Calculated properties

When zinc monoselenide (ZnSe) [P42/mnm] is calculated with PBE, the atomic volume is 24.8 Å^3/atom. When ZnSe (F-43m) is measured, the volume is 22.55 Å³/atom (diffraction).

When Sn4PdAu3 [P2/m] (+1% [100] uniaxial strain) is calculated with PBE, the atomic volume is 23.1 Å^3/atom.

When ZnAuMn2 [P4/mmm] (+0.75% [110] uniaxial strain) is calculated with PBE (remark: not the ground state), the atomic volume is 15.4 Å^3/atom.

When RuZrSr2O6 [P4/mmm] is calculated with PBE, the atomic volume is 13.4 Å^3/atom.

When CoPtNi [Imm2] (+1.5% uniaxial strain along [100]) is calculated with EAM (force field), the atomic volume is 12.0 Å^3/atom.

We ran SevenNet-l3i5 (machine-learned potential) on MoNb [Pm-3m] and found that its atomic volume is 17.1 Å^3/atom.

We ran r²SCAN on Zr2N2O [P21/m] (started as P21/m) and found that its atomic volume is 12.8 Å^3/atom.

We ran PBEsol on RhHfGe [P-62m] (biaxial ε∥ = +2.25%, (0001) plane) and found that its atomic volume is 16.3 Å^3/atom.

When AlAgCaLi [F-43m] is calculated with PET-OMAD-S (machine-learned potential), the atomic volume is 19.3 Å^3/atom.

We ran PBEsol on AuCu3-type Pt3Y and found that its atomic volume is 16.7 Å^3/atom. As measured, Pt3Y (Pm-3m) has a volume of 16.84 Å³/atom (diffraction).

When Zn4Te3S [Cm] (+3% uniaxial strain along [010]) is calculated with CHGNet 0.3.0 (machine-learned potential), the atomic volume is 27.7 Å^3/atom.

We ran PET-OMAD-S+D3(BJ) (machine-learned potential) on ScB7N8 [Cm] and found that its atomic volume is 9.2 Å^3/atom.

When Tl2ClBr [P4/mmm] is calculated with MACE-MPA-0 (machine-learned potential), the atomic volume is 31.7 Å^3/atom.

We ran PET-OMat-S (machine-learned potential) on MnCoPt3Ni3 [P-4m2] and found that its atomic volume is 13.0 Å^3/atom.

When IrNiCa3O6 [R-3c] is calculated with PBE+U, the atomic volume is 12.3 Å^3/atom.

When NiRuSi2 [Pmc21] is calculated with PBEsol, the atomic volume is 12.6 Å^3/atom.

When L12 Co3Ta [Pm-3m] is calculated with r²SCAN, the atomic volume is 11.8 Å^3/atom. When Co3Ta (Pm-3m) is measured, the volume is 12.36 Å³/atom (diffraction).

When half-Heusler MgLiAs is calculated with PBE+D2, the atomic volume is 19.2 Å^3/atom.

We ran non-SCC DFTB (tight binding) on boron nitride (BN) [F-43m] and found that its atomic volume is 6.3 Å^3/atom. In experiments on BN (F-43m), the volume is 5.91 Å³/atom (diffraction).

We ran MEAM (force field) on MnFeCo6 [P4/mmm] and found that its atomic volume is 11.2 Å^3/atom.

When FeW6V6 [R-3m] is calculated with PBE, the atomic volume is 14.5 Å^3/atom.

We ran CHGNet 0.3.0 (machine-learned potential) on BaCaTi2O6 [P4/mmm] (-1.6% uniaxial strain along [110]) and found that its atomic volume is 12.4 Å^3/atom.

When zinc monoxide (ZnO) [F-43m] (biaxial ε∥ = -3%, (110) plane) is calculated with WC, the atomic volume is 11.4 Å^3/atom. In the lab, unstrained ZnO (P63mc) shows a volume of 11.90 Å³/atom (298 K, diffraction).

We ran PBE+U on KTbCo2F8 [I422] and found that its atomic volume is 14.7 Å^3/atom.